Calculated properties

Formula; Symmetry; System; Functional; Remark; Result; experiment
Co1 O6 W1 Y2; R-3, rhombohedral; fixed Y2CoCrO6 cell; r2SCAN meta-GGA; -; largest spin moment on one atom 1.980 μB; -
Ba2 Mn1 O3; P-3m1, trigonal; at a pressure of 16 GPa; optB86b-vdW; -; largest spin moment on one atom 4.367 μB; -
Ni2 Np1 Si2; I4/mmm, tetragonal; biaxially strained by +2.25% in the (110) plane; PBEsol+SOC; -; "largest spin moment on one atom 3.053 μB; largest orbital moment on one atom, in size 3.238 μB"; -
Cd4 Mn6 S3 Se6 Te1; Pm, monoclinic; FM; DFT (PBEsol); -; largest spin moment on one atom 4.111 μB; -
Ba2 H1 O3 V1; Immm, orthorhombic; -; Hartree-Fock; -; largest spin moment on one atom 1.921 μB; -
C2H8MnN2O4Te2; P21/c, monoclinic; at a pressure of 8 GPa; HSE06 hybrid DFT; -; largest spin moment on one atom 4.290 μB; -
F6 Mo1 Ra1; R-3m, rhombohedral; biaxially strained by -1% in the (11-20) plane; mBEEF; -; largest spin moment on one atom 1.732 μB; -
CdCl2-type CoCl2; R-3m, rhombohedral; -; r2SCAN+SOC; -; "largest spin moment on one atom 2.623 μB; largest orbital moment on one atom, in size 0.084 μB"; ordered moment = 3 μB (for Co, neutron diffraction)
Au1 Cs1 Mn1 Te2; Cmme, orthorhombic; spin spiral with a rotation angle of 120°; LDA+U; -; "largest spin moment on one atom 4.479 μB; energy relative to the parallel start -73.03 meV per Mn atom"; -
Ba3 Cl2 O5 Tb2; I4/mmm, tetragonal; +2.4% (110) biaxial strain, out-of-plane dimension fixed; HSEsol; -; largest spin moment on one atom 5.861 μB; -
Mn1 Se1; P-3m1, trigonal; -; LDA+U; -; largest spin moment on one atom 4.319 μB; -
As1 Eu1 Ni5 P2; Cmcm, orthorhombic; -; PBE+U; -; largest spin moment on one atom 6.700 μB; -
NiIn2SnO6; R3; -; DFT (PBEsol); -; largest spin moment on one atom 1.568 μB; -
F6 Hf1 Mn1; Fm-3m, cubic; parallel spin alignment; N12; -; largest spin moment on one atom 4.568 μB; -
Bi1 F6 V1; R-3, rhombohedral; fixed BiCrF6 cell; r2SCAN meta-GGA; doubtful: it relaxed to a cell whose proportions differ from the given one's by over 8%; largest spin moment on one atom 1.854 μB; -
ZrMnO4; P21/c; at 6 GPa; r2SCAN meta-GGA; -; largest spin moment on one atom 2.766 μB; -
VPtSe4; C2/m; -; HSE06 hybrid DFT; -; largest spin moment on one atom 1.779 μB; -
MnAl; Pm-3m; spins parallel; HISS; -; largest spin moment on one atom 3.522 μB; MnAl (τ, P4/mmm): ordered moment = 1.94 μB (for Mn)
Li2MgCoN2; R3m; -; mTASK; not the ground state; largest spin moment on one atom 2.537 μB; -
Mn1 S1; P42/mnm, tetragonal; at a pressure of 2.5 GPa; HSE06 hybrid DFT; -; largest spin moment on one atom 4.207 μB; Mn1 S1 (α, Fm-3m) at ambient pressure: ordered moment = 5 μB (for Mn, 4.2 K)
Br1 La1 Ni1 O6; P312, trigonal; fixed LaNiO6I cell; PBEsol+SOC; -; "largest spin moment on one atom 1.506 μB; largest orbital moment on one atom, in size 0.137 μB"; -
Fe1 Mo1 Se6 Sr2; Fm-3m, cubic; -; DFT (PBEsol); doubtful; largest spin moment on one atom 2.886 μB; -
Li1 Lu2 O6 Os1; P21/c, monoclinic; -; HSE06 hybrid DFT; -; largest spin moment on one atom 2.178 μB; -
Br4 Ge1 Mn1; C2/m, monoclinic; fixed MnGeCl4 cell; HSE06 hybrid DFT; -; largest spin moment on one atom 4.599 μB; -